First-principles data

r²SCAN+rVV10 run on BSeF (R3m), at 300 K finished: median velocity of phonons carrying heat along the worst-conducting direction = 2.1 km/s
DFT (r2SCAN) run on Au2 Mg1 Zn2 (No. 139) finished: Vzz(Au) = -34.8 ×10²¹ V/m², ηQ(Au) = 0.00
DFT (r2SCAN) run on La5 Sb2 Si2 (No. 64) finished: Curie temperature TC = 146 K, magnetic transition temperature (MFA) = 224 K, paramagnetic Curie–Weiss temperature = 224 K, bandwidth of the spin-wave dispersion = 102 meV, spin wave stiffness parameter Dsw = 273 meV Å², exchange stiffness constant Aex = 0.86 pJ/m
DFT (r2SCAN) run on Au1 Ca2 Ga4 Pt3 (No. 115) finished: Au quadrupolar coupling magnitude = 220 MHz, highest nuclear quadrupole resonance frequency of gold = 110 MHz
r²SCAN + SOC run on Co8 Hf2 Ta1 Zr1 (No. 160) finished: magnetic anisotropy energy density = 0.060 MJ/m³, magnetic anisotropy energy (MAE) = 0.0076 meV per magnetic atom
G₀W₀@PBE run on Ag5SbS4 (Cmc21), on the r2SCAN structure finished: calculated band gap Eg = 1.4 eV [experiment: band gap = 1.6 eV (stephanite)]
r²SCAN + SOC run on Co1 Fe1 Rh6 (No. 123) finished: orbital moment of Fe for c-axis magnetisation = 0.060 μ_B, m_orb(Fe) for M ∥ a = 0.064 μ_B
HSE06 + SOC run on Al1 B1 O4 Sr1 (No. 56), positive charge carriers (holes) (remark: The holes are so heavy that they may hop rather than move in bands, which the calculation assumes) finished: Seebeck coefficient α for a doping density of 1e+21/cm³ at 300 K = 178 μV/K
r²SCAN + SOC run on Mn1 Nb1 Sn4 (No. 180) finished: orbital moment of Mn for c-axis magnetisation = 0.037 μ_B, m_orb(Mn) for M ∥ a = 0.021 μ_B
DFT (r2SCAN) run on Ca3Au2In4 (C2/m) finished: Vzz(Au) = 37.6 ×10²¹ V/m², ηQ(Au) = 0.03, Au quadrupolar coupling magnitude = 497 MHz, highest nuclear quadrupole resonance frequency of gold = 248 MHz
r²SCAN + SOC run on Ba1 Co1 Ga1 (No. 11) finished: Ba orbital magnetic moment (spin quantization axis along [0.64 0 1]) = -0.001 μ_B, Co orbital magnetic moment (spin quantization axis along [0.64 0 1]) = 0.074 μ_B, orbital moment μL of Ba for b-axis magnetisation = -0.006 μ_B
r²SCAN+U run on ordered Cu2Br0.5Cl2.5 (No. 59) finished: distance to the convex hull = 28 meV per atom
DFT (r2SCAN) run on Bi1 Fe1 O4 (No. 65) finished: magnetic transition temperature (MFA) = 302 K, paramagnetic Curie–Weiss temperature = -403 K, max. magnon speed = 18 km/s
r²SCAN + SOC run on Al12 Cr1 Fe1 (No. 38) finished: orbital moment μL of Cr for b-axis magnetisation = 0.004 μ_B, orbital moment μL of Fe for b-axis magnetisation = 0.015 μ_B, orbital moment of Cr for c-axis magnetisation = 0.003 μ_B, orbital moment of Fe for c-axis magnetisation = 0.016 μ_B
r²SCAN+rVV10 run on VN(100) (Fm-3m)/NiO(100) (Fm-3m) stack (remark: this method failed a lab check: work of separation) finished: work of separation = 3.19 J/m²
r²SCAN+rVV10 run on Mg4 Mn1 Se5 (No. 82) finished: square root of the per-axis mean-square displacement (MSD) of Mg at 0 K = 0.061 angstrom, square root of the per-axis mean-square displacement (MSD) of Mn at 0 K = 0.052 angstrom, square root of the per-axis mean-square displacement (MSD) of Se at 0 K = 0.047 angstrom
GW (G₀W₀@r²SCAN) run on Ba1 Cu1 S3 Sc1 (No. 63) finished: calculated minimum direct band gap = 2.25 eV, calculated E_gap with SO coupling = 2.08 eV, calculated spin-orbit-corrected direct band-gap energy = 2.25 eV [experiment: optical gap = 2.06 eV (at an unstated temperature, by diffuse reflectance, on a powder)]
r²SCAN with HSE06 band edges run on Ba2 Ga1 Nb1 O6 (No. 225), W replacing Nb finished: zero-phonon line energy E_ZPL for capture of a hole by the defect with charge 0 = 3.98 eV, reorganisation energy λ for hole capture by a centre of charge 0 = 1.00 eV, avg. phonon energy (h⁺ capture at q = 0) = 78 meV, PL band maximum ħω_max for radiative capture of a VBM hole in charge state 0 = 2.98 eV, luminescence band width at 300 K for capture of a hole by the defect with charge 0 = 0.69 eV
DFT (r2SCAN) run on Ga1 V6 Zn1 (No. 38) finished: distance to the convex hull = 44 meV per atom
r²SCAN + SOC run on Ge2 Sb2 Se5 (No. 164), positive charge carriers (holes) (remark: The undoped crystal's own electrons and holes change the coefficient by 10 μV/K or more up to 10¹⁸ per cm³ at 600 K and up to 10¹⁹ at 900 K, and the second set's often at heavier doping and lower temperature too. Those values hang on the gap, and on giving electrons and holes the same relaxation time. r2SCAN usually makes a gap too narrow. HSE06 gives these bands a gap of 0.38 eV) finished: Seebeck coefficient α for a doping density of 1e+21/cm³ at 600 K = 92 μV/K
r²SCAN + SOC run on BaMgMnS3 (Cmcm) finished: Mn orbital magnetic moment (spin quantization axis along [0.19 1 0]) = 0.007 μ_B, orbital moment of Mn for c-axis magnetisation = 0.006 μ_B
r²SCAN with HSE06 band edges run on Ag1 Al1 O2 (No. 194), Ti replacing Al (remark: further charges may be stable) finished: (+1/0) donor level below the conduction band = 0.54 eV
GW (G₀W₀@r²SCAN) run on Ag1 Ga1 S1 Se1 (No. 24) finished: calculated band gap Eg = 2.1 eV [experiment: Ag1 Ga1 S1 Se1 (alloy, I-42d): band gap = 2.33 eV (nanostructure, UV-vis absorption edge extrapolation)]
r²SCAN with HSE06 band edges run on monoclinic HfO2, Ta replacing Hf, in the growth that favours it most finished: ΔHf (EF = E_VBM + Eg/2) = -0.97 eV